DFT results

Compound, Space group, System, Functional, Result, measured
CuAl2S3I, "Cm, No. 8", -, HSE, calculated Eg^dir 2.801 eV; mh* (harmonic average over directions) 1.006 mₑ, -
Na2In2S3Te, "C2, No. 5", at the lattice parameters of Ag2In2S3Te, GGA-PBEsol, electron effective mass m* 0.23 mₑ, -
V3Fe2Co3, "Pm, No. 6", at the lattice parameters of Mn3Fe2Co3, GGA-PBEsol, mean nearest-neighbour distance 2.318 Å; average nearest-neighbor distance at the 12-coordinate V site 2.492 Å, -
EuCoRh4P2, Immm, -, GGA-PBEsol, theoretical density 9.791 g/cm3; mean nearest-neighbour distance 2.339 Å; unit-cell parameter a 3.773 Å; cell length b 6.730 Å; unit-cell parameter c 9.144 Å; average nearest-neighbor distance at the 24-coordinate Eu site 3.381 Å, -
V3As2, "P4/m, No. 83", (110)-plane biaxial strain: -1.5%, CHGNet 0.3.0 (machine-learned potential), V/N 14.5 Å3/atom, unstrained V3As2 (P4/m): volume 14.78 Å³/atom (diffraction)
Nb3Ru2Mo2, "R-3m, No. 166", -, PET-OMat-S (machine-learned potential), ΔHf 0.01 eV/atom, -
Pt, "R-3m, No. 166", -, HSE12s, calculated E_gap 0.00 eV, "Pt (Fm-3m): band gap 0 eV (a metal, no gap)"
PuB6, "P4/mmm, No. 123", -, GGA-PBEsol, "elastic stiffness constant C13 18.07 GPa; elastic stiffness constant C33 491.2 GPa; elastic stiffness constant C44 54.44 GPa; ν (Hill average) 0.259; speed of sound (longitudinal, polycrystalline) 6.406 km s⁻¹; vt (polycrystal) 3.652 km s⁻¹", -
Cs3Au2I, "C2/m, No. 12", ordered C2/m structure, HSE, ΔHf -0.75 eV/atom, -
BiSeBr, "P2_1/m, No. 11", at the lattice parameters of BiSeI, PBE0, E_onset (α = 10 μm⁻¹) 3.881 eV; R at 589 nm 20.04 %; optical constant n at 589 nm 2.621; absorption index k at 589 nm 0.000; optical constant n at 193 nm 1.804; absorption index k at 193 nm 2.961, -
BaPbTeO6, "P312, No. 149", -, r²SCAN, ΔHf -1.71 eV/atom, -
TaNb2Si6, "P1, No. 1", -, PET-MAD-S 1.6 (machine-learned potential), V/N 14.4 Å3/atom, -